Computed values

r2SCAN run on SrCaSi (strontium calcium silicide) (No. 62), +1% biaxial strain parallel to (001) finished: V/N = 30.7 Å³ per atom [measured: unstrained SrCaSi (Pnma): volume = 30.63 Å³/atom (diffraction)]
r2SCAN run on CsCNS (No. 62), +1% biaxial strain parallel to (001) finished: harmonic average of the effective mass of holes over crystal directions = 4.637 m_e